First-principles data

HSE06 predicts that Ga3InAs2P2 (Pm, monoclinic) has a theoretical E_g of 1.40 eV. SevenNet-0 (machine-learned potential) predicts that Ni2Co4FeMn (P3m1, trigonal) (SL with (m, n) = (2, 2)) has a formation enthalpy of 0.06 eV per atom. PBE+D3(BJ) predicts that Al3PSbAs (Pmm2, orthorhombic) (SL with (m, n) = (1, 1)) has an average electron effective mass of 0.24 m0. GW (G0W0@PBEsol) gives 4H-ZnS a theoretical E_g of 3.08 eV. In the lab, it shows a band gap of 3.85 eV (4H). PBE+D3(BJ) gives an isolated sheet of Y2Te2Se an electron affinity (EA) of 4.88 eV. PET-OMAD-S (machine-learned potential) predicts that VNbSc2Si4 (Pm, monoclinic) (SL with (m, n) = (1, 1)) has an average volume per atom of 15.6 Å^3/atom. PBE0 predicts that ordered AlAs0.5Sb0.5 (R3m, rhombohedral) has a theoretical E_g of 1.88 eV. LDA (VWN) gives an isolated sheet of Cr2S2Se (180°-twisted bilayer, S-on-Cr stacking) a near-Fermi-level density of states (DOS, window half-width ≈ 0.2 eV) of 0.756 states/eV per atom, a spin polarisation of the electronic states near the Fermi level of 24.50 % and a largest local spin magnetic moment μ_spin of 1.868 μB. rev-vdW-DF2 gives an isolated sheet of TaS2 an electron work function of 5.25 eV. r2SCAN+rVV10 predicts that HfZrTi2N4 (P2/m) (2 + 2 superlattice) has a near-Fermi-level density of states (DOS, window half-width ≈ 0.4 eV) of 0.377 states/eV per atom. PBEsol predicts that ordered Mo0.5W0.5N (P3m1, trigonal) (SL with (m, n) = (4, 4)) has an average volume per atom of 9.9 Å^3/atom. r2SCAN predicts that Ge has an average volume per atom of 22.8 Å^3/atom. Experiment gives Ge (Fd-3m) a volume of 22.63 Å³/atom (diffraction).